First-principles data

## CoMn$_4$Li$_7$O$_{12}$ (space group C2), biaxially strained by +2% in the (001) plane
PBE0 results
remark: not the ground state
net moment: 0.58 μB/atom

## SnCoRu$_2$ (space group Fm$\bar{3}$m)
rev-vdW-DF2 results
net moment: 0.60 μB/atom

## V$_2$W$_2$S$_7$Te (space group P3m1)
PBE+D3(BJ) results
net moment: 0.13 μB/atom

## V$_2$S$_2$O$_{11}$ (space group C2/c)
PBE+U results
net moment: 0.00 μB/atom

## PbAuNd (space group P$\bar{3}$m1)
WC results
net moment: 1.25 μB/atom

## Mn$_2$Ba$_3$O$_5$F$_2$ (space group I4/mmm)
PBE+U results
net moment: 0.67 μB/atom

## PbRuSrBaO$_6$ (space group I$\bar{4}$)
DFT-PBEsol results
net moment: 0.24 μB/atom

## PbHgFe$_4$ (space group P$\bar{6}$m2), lattice fixed to that of Ru$_4$HgPb
DFT-PBEsol results
remark: doubtful
net moment: 1.75 μB/atom

## Mn3SnO (space group R-3m)
DFT-PBE results
net moment: 0.00 μB/atom

## NiCu$_2$Se$_3$ (space group P$\bar{6}$m2), under 6 GPa pressure
DFT-r2SCAN results
remark: doubtful
net moment: 0.15 μB/atom

## FeCoBaF$_7$ (space group C2)
DFT-r2SCAN results
net moment: 0.00 μB/atom

## Cu2NiI6O18 (space group P-1)
PBE+U results
net moment: 0.15 μB/atom

## Co3Sn2S2 (space group R-3m)
DFT-PBEsol results
net moment: 0.13 μB/atom
experimental value: saturation moment per atom = 0.12 μB (shandite, single crystal, 5 K, VSM hysteresis loop with fit)

## V$_2$TiHfO$_8$ (space group Imm2)
PBE+rVV10L results
net moment: 0.17 μB/atom

## HfRuTi₂O₈ (space group P2)
DFT-PBE results
net moment: 0.17 μB/atom

## beta-FeB, spins antiparallel between neighbouring (010) planes
DFT-r2SCAN results
net moment: 0.00 μB/atom
experimental value: FeB (FeB type, Pnma): saturation moment per atom = 0.56 μB (bulk magnetic measurements)

## PtNi (space group I4$_1$/amd)
DFT (LDA) results
net moment: 0.49 μB/atom
experimental value: PtNi (disordered, Fm-3m): saturation moment per atom = 0.25 μB (disordered, vibrating sample magnetometer)

## Cu$_2$CoTi (space group Pmmm), uniaxially strained by +1.5% along [100]
DFT-PBEsol results
net moment: 0.10 μB/atom

## Fe$_4$TaSc (space group P$\bar{6}$m2), FM state
DFT-r2SCAN results
net moment: 1.26 μB/atom

## NiCo$_2$FeB$_2$ (space group Fmm2), biaxially strained by -2% in the (100) plane
DFT-PBE results
net moment: 0.65 μB/atom

## FeBr$_2$ (space group P4$_2$/mnm)
PBE+U results
remark: not the ground state
net moment: 1.33 μB/atom
experimental value: FeBr2 (P-3m1): saturation moment per atom = 1.416 μB (in a saturating field, 4.2 K, magnetization above the metamagnetic transition at 3.15 T)

## Fe$_3$Y (space group R$\bar{3}$m), biaxially strained by +2% in the (0001) plane
DFT-r2SCAN results
net moment: 1.57 μB/atom
experimental value: unstrained Fe3Y (R-3m): net moment = 1.22 μB/atom (at a low temperature)

## CrVNi$_3$Sb$_4$ (space group P6$_3$/mmc)
DFT-PBE results
net moment: 0.00 μB/atom

## Cr$_2$Ti$_6$NaO$_{13}$ (space group R$\bar{3}$)
PBE+U results
net moment: 0.00 μB/atom